vdW-DF2 gives Sr₂LaNbO₆ [#225] a formation energy of -3.33 eV per atom.

DFT (PBEsol) gives SrCa₃Cu [#221] a formation energy of 0.01 eV per atom.

PET-MAD-S 1.6 (machine-learned potential) predicts that Cu2GeSe3 [Cmc21] has a formation energy of -0.28 eV per atom. In experiments on Cu2GeSe3 (Cc), the formation enthalpy is -173.9 kJ/mol (powder, 298 K, EMF with a solid Cu+ electrolyte).

DFT-LDA gives RbIrS₂ [#166] a formation energy of -0.93 eV per atom.

DFT-LDA predicts that Ca₂HgO₃ [#166] (remark: doubtful: it includes the strain energy of another functional's geometry) has a formation energy of -2.49 eV per atom.

AM05 gives LiNbO3-type MgTiO₃ (remark: doubtful: it includes the strain energy of another functional's geometry) a formation energy of -2.92 eV per atom. When MgTiO3 (trigonal, R-3) is measured, the formation enthalpy is -1572.6 kJ/mol (298 K).

DFT (PBEsol) predicts that Zr₃CN [#148] has a formation energy of -1.14 eV per atom.

r2SCAN+SOC predicts that Ti₃MoRu₄ [#47] has a formation energy of -0.55 eV per atom.

DFT (PBEsol) gives LiLuAg₂P₂ [#164] a formation energy of -0.63 eV per atom.

DFT (r2SCAN) predicts that Nb₃HfCN₃ [#107] has a formation energy of -1.21 eV per atom.

DFT (r2SCAN) predicts that Cd₃Hg₂Se₂Te₃ [#160] has a formation energy of -0.46 eV per atom.

rSCAN gives K₃TeH [#221] (remark: doubtful: it includes the strain energy of another functional's geometry) a formation energy of -0.84 eV per atom.